formula & symmetry & case & functional & remark & result & lab value \\
\hline
YZrIr$_{2}$Al & I-4m2, No. 119 & +2.4% [001] uniaxial strain & HSEsol+SOC & - & volume per atom 19.4 A^3/atom & - \\
SrAgP & P-6m2, No. 187 & - & DFT (r2SCAN) & - & E$_{f}$ -0.85 eV/atom & - \\
sodium alanate & Cmcm, No. 63 & - & DFT-PBEsol & - & E$_{f}$ -0.12 eV/atom & NaAlH4 (I41/a): formation enthalpy -115.5 kJ/mol (298 K) \\
HgGa$_{4}$Bi$_{4}$Se & R3m, No. 160 & - & PBEsol+D3(BJ) & doubtful: it includes the strain energy of another functional's geometry & E$_{f}$ 0.07 eV/atom & - \\
Ag$_{3}$SbO$_{4}$ & R3c, No. 161 & - & MACE-MPA-0 (machine-learned potential) & doubtful; without LO-TO splitting & highest Γ-point phonon frequency 600 cm⁻¹ & - \\
Au$_{2}$SbSn & Pm, No. 6 & - & DFT-PBEsol & - & DOS within ~0.2 eV of E$_{F}$ 0.416 states/eV per atom; mean carrier speed at the Fermi energy 10.19 10⁵ m/s; G$_{Hill}$ 21.51 GPa; VRH-averaged elastic modulus E 60.08 GPa; direction-averaged Drude plasma frequency 7.926 eV; direction-averaged ρλ 9.013 10⁻¹⁶ Ω m² & - \\
Rh$_{2}$ZnAl & Fm-3m, No. 225 & -1% [001] uniaxial strain & SOGGA11 & - & DOS within ~0.2 eV of E$_{F}$ 0.293 states/eV per atom; mean carrier speed at the Fermi energy 7.474 10⁵ m/s; strain-induced change in total energy 1.051 meV/atom; uniaxial stress (tension positive) -1.995 GPa & - \\
Föppl-structure lithium peroxide & - & - & DFT (r2SCAN) & - & volume per atom 8.0 A^3/atom & volume 8.47 Å³/atom (diffraction) \\
TiNb$_{2}$Ga & P4$_{2}$/mmc, No. 131 & - & hybrid DFT (HSE06) & - & calculated bandgap 0.00 eV & - \\
AuGeAs & R3m, No. 160 & at the lattice parameters of AuSiAs & DFT (r2SCAN) & - & calculated minimum direct energy gap 1.581 eV & - \\
SrCaCd$_{2}$ & Fm-3m, No. 225 & - & hybrid DFT (HSE06) & - & calculated bandgap 0.00 eV & - \\
MgBeAsH & P3m1, No. 156 & at the lattice parameters of MgBePH & hybrid DFT (HSE06) & - & softest optical mode frequency at q = 0 (negative if unstable) 161.4 cm⁻¹ & - \\